Calculated properties

Within PBEsol on HSE06 bands + spin-orbit coupling, indium aluminum phosphide (InAlP2) [P-4m2] (biaxial ε∥ = +1.5%, (110) plane) is found to have a mean mobility of electrons over crystal directions at room temperature of 311.3 cm2/V·s, an electron mobility at room temperature averaged over directions in the strained plane of 392.7 cm2/V·s, a directionally averaged hole mobility at room temperature of 288.7 cm2/V·s, a mean in-plane hole mobility at room temperature (plane of strain) of 233.3 cm2/V·s and a 300 K hole mobility in the direction normal to the strained plane of 399.6 cm2/V·s. In experiments on Al0.5In0.5P (alloy, F-43m), the electron mobility is 400 cm²/(V s) (1e+17 carriers per cm³, 300 K, n-type, Se-doped). Within SevenNet-l3i5 (machine-learned potential), RbAuO2 [Cmcm] is found to have a largest normal-mode wavenumber at the simulation cell's Brillouin-zone center of 571.6 cm^-1. Within r2SCAN, B3PAsSb [P3m1] (biaxial ε∥ = -1.5%, (0001) plane) is found to have an E_strain of 7.369 meV per atom and a mean in-plane stress σ∥ (positive = tensile) of -5.509 GPa. Within LC-ωPBE+SOC, KTlPdCl3Br [Pm] is found to have a bulk modulus B of 13 GPa. the Ag-Zn-Al compound Ag4Zn2Al [Cmmm] was studied in PET-OMat-S (machine-learned potential), where its lowest zone-centre optic mode frequency (negative when imaginary) equals 54.83 cm^-1. cadmium zinc telluride (CdZn2Te3) [Cmc2_1] was studied in revM11, where its calculated band-gap energy equals 6.2 eV. CaRu2P2 [Fmmm] was studied in HSE06, where its calculated band-gap energy equals 0.0 eV. NaAlAsH [P63mc] was studied in r2SCAN (remark: without LO-TO splitting), where its highest phonon wavenumber at q = 0 (without LO–TO splitting) equals 1675 cm^-1. Within LDA, Pb3MgS2Se2 [R3m] is found to have a volume per atom of 25 Å3/atom. Within r2SCAN, cesium sodium cadmium sulfide (CsNaCdS2) [I-4m2] is found to have a lowest zone-centre optic mode frequency (negative when imaginary) of 42.08 cm^-1, a direction-averaged optical dielectric constant of 4.187, an isotropically averaged refractive index n(λ → ∞) of 2.046 and an extraordinary minus ordinary refractive index of -0.151. Within r2SCAN, Cu2Ga2Se3S [C2] (at 4 GPa) (remark: without LO-TO splitting) is found to have a highest phonon wavenumber at q = 0 (without LO–TO splitting) of 354 cm^-1. Ga2NP [P3m1] (biaxial ε∥ = +2.4%, (10-10) plane) was studied in LDA, where its calculated band-gap energy equals 0.0 eV. chalcopyrite CuInS2 [I-42d] (biaxial ε∥ = -3%, (100) plane) was studied in HSE06, where its volume per atom equals 21 Å3/atom. In experiments on unstrained CuInS2 (I-42d), the volume is 21.04 Å³/atom (diffraction). Within PBEsol+DMFT, Hf3Mo2Pd [P4/mmm] is found to have a calculated band-gap energy of 0.0 eV. Within BEEF-vdW, Rb2BrI [R-3m] is found to have a calculated lowest direct bandgap of 3.731 eV. cadmium mercury sulfide (Cd3HgS4) [P-43m] was studied in AM05, where its volume per atom equals 25 Å3/atom. Within PBEsol, Mg5S2Te3 [I-4m2] (+1.8% shear, axes [110] and [001]) is found to have an E_strain of 0.513 meV per atom and a shear stress τ of 0.322 GPa. Mg4ZnO5 [I4/m] (+1.5% biaxial strain in the (100) plane, other dimensions held) was studied in r2SCAN, where its E_strain equals 5.030 meV per atom and its mean in-plane stress σ∥ (positive = tensile) equals 5.824 GPa. SrBa2Br5Cl [Cm] was studied in MS1 (remark: doubtful), where its CBM effective mass equals 0.85 m0. lanthanum cobalt bismuth arsenide (La2Co4Bi3As) [Amm2] was studied in HSE06 (remark: doubtful: the cell isn't fully relaxed), where its heat of formation equals -0.5 eV atom⁻¹. cesium palladium sulfide (Cs2PdS2) [Immm] was studied in HSE06, where its lattice parameter a equals 3.707 Å, its b-axis lattice constant equals 7.579 Å, its unit-cell parameter c equals 10.46 Å, its ρ_calc equals 4.931 g/cm3 and its ⟨dNN⟩ equals 2.851 Å. La2Ru4SiGe3N2 [Amm2] was studied in LDA (remark: doubtful: it includes the strain energy of another functional's geometry), where its heat of formation equals -0.6 eV atom⁻¹. Within SevenNet-l3i5 (machine-learned potential), InBSb2 [R3m] is found to have a GH of 7.95 GPa, a Young's modulus (Voigt–Reuss–Hill average) of 22.54 GPa, an elastic stiffness c11 of 76.72 GPa, an elastic stiffness c12 of 39.23 GPa, an elastic stiffness c13 of 27.15 GPa and an elastic stiffness c33 of 76.05 GPa. yttrium scandium platinum silicide (Y3Sc3PtSi2) [P-62m] was studied in vdW-DF3-opt2, where its heat of formation equals -0.8 eV atom⁻¹. the Nb-Au-Al compound NbAuAl [I4mm] was studied in PBEsol, where its heat of formation equals -0.3 eV atom⁻¹. Ba4PN [P2/m] was studied in BEEF-vdW, where its heat of formation equals -0.6 eV atom⁻¹. Within BEEF-vdW, CaScPt2Zn [I-4m2] is found to have a volume per atom of 21 Å3/atom. Within r2SCAN, PbGe3Se2Te2 [Cm] (remark: without LO-TO splitting) is found to have a highest phonon wavenumber at q = 0 (without LO–TO splitting) of 188 cm^-1. Ba2CaCdC4O12 [Pm] was studied in r2SCAN (remark: without LO-TO splitting), where its highest phonon wavenumber at q = 0 (without LO–TO splitting) equals 1529 cm^-1. Sr2SbAs5 [Cm] was studied in r²SCAN+D3(BJ), where its heat of formation equals -0.7 eV atom⁻¹. InGa3N3As [Cm] was studied in MS-B86bl, where its average DOS within approximately ±0.2 eV of the Fermi level equals 0.059 states/eV per atom. Within TASK, Li2PtO2 [Immm] (on the lattice of Li2NiO2) is found to have a calculated band-gap energy of 2.1 eV.